Sn3BrF5 (P21/c): calculated and measured properties

### Volume
| source | value | notes |
|---|---|---|
| measured | 19.28 Å³/atom | diffraction |
| measured | 19.13 Å³/atom | diffraction |
| DFT-r2SCAN | 19.55 Å³/atom | calculated |